MnFePdPt5 intermetallic (#38); DFT (PBE); magnetic moment: 1.09 μB per atom
MnFe2Ni3 intermetallic (#47); DFT (PBEsol); magnetic moment: 1.35 μB per atom
MnCoP (Pnma), (010) surface, 5.2 Å film; DFT (PBE); magnetic moment: 1.02 μB per atom
Ni2PClBr2 (Pmm2); PBE+D3(BJ); magnetic moment: 0.21 μB per atom
lanthanum scandium iron oxide La2ScFeO6 (#187), (11-20) slab, thickness t = 7.6 Å; DFT (PBE) (remark: not the ground state); magnetic moment: 0.40 μB per atom
NiAg intermetallic (#221), (110) slab, thickness t = 8.5 Å; DFT (PBEsol); magnetic moment: 0.18 μB per atom
Co3Cu (C2/m); LAK; magnetic moment: 1.36 μB per atom
chromium tantalum oxide CrTaO4 (#31), (100) slab, thickness t = 7.6 Å; WC; magnetic moment: 0.50 μB per atom
nickel chromium oxide NiCrO4 (#63); DFT (PBEsol); magnetic moment: 0.33 μB per atom
SrRuO3 (I4/mcm); DFT (LDA); magnetic moment: 0.26 μB per atom; vs lab value: SrRuO3 (Pnma): saturation moment per atom 0.32 μB
sodium chromium sulfide NaCrS2 (#164); DFT (LDA); magnetic moment: 0.75 μB per atom
calcium manganese oxide CaMnO3 (#62); LAK (remark: not the ground state); magnetic moment: 0.60 μB per atom
TaNbC, (11-20) film, about 9 Å thick, with V for the outermost Ta; DFT (PBEsol); magnetic moment: 0.10 μB per atom
CoNiCu intermetallic (#44), (010) slab, thickness t = 7.2 Å; DFT (r2SCAN); magnetic moment: 0.84 μB per atom
isoferroplatinum (FePt3); BLYP; magnetic moment: 1.07 μB per atom; vs lab value: Fe0.25Pt0.75 (alloy, Fm-3m): saturation moment per atom 0.94 μB (4.2 K, magnetization)
calcium cobalt nickel phosphide CaCoNiP2 (#119); DFT (PBEsol); magnetic moment: 0.13 μB per atom
FeCoNi intermetallic (#10), (001) slab, thickness t = 18.2 Å; vdW-DF; magnetic moment: 1.68 μB per atom
MnFeCl4 (C2/m); rev-vdW-DF2+U; magnetic moment: 1.50 μB per atom
Ba2Mn2OSe2F2 (I4/mmm), (100) surface, 6.4 Å film; DFT (PBEsol); magnetic moment: 0.92 μB per atom
Fe, slab model of the (001) surface, approximately 14 Å thick, with Co on the outermost Fe sites; DFT (r2SCAN); magnetic moment: 2.44 μB per atom
chromium iron arsenide CrFeAs2 (#26); DFT (LDA); magnetic moment: 0.00 μB per atom
AlVSe2S2 (#6); PBE+D3(BJ); magnetic moment: 0.04 μB per atom
Fe5CoNi4 intermetallic (#10); DFT (PBEsol); magnetic moment: 1.63 μB per atom
CuFe intermetallic (#166); DFT (PBEsol); magnetic moment: 1.25 μB per atom; vs lab value: CuFe (alloy, Fm-3m): saturation moment per atom 1.162 μB (0 K, saturation magnetization)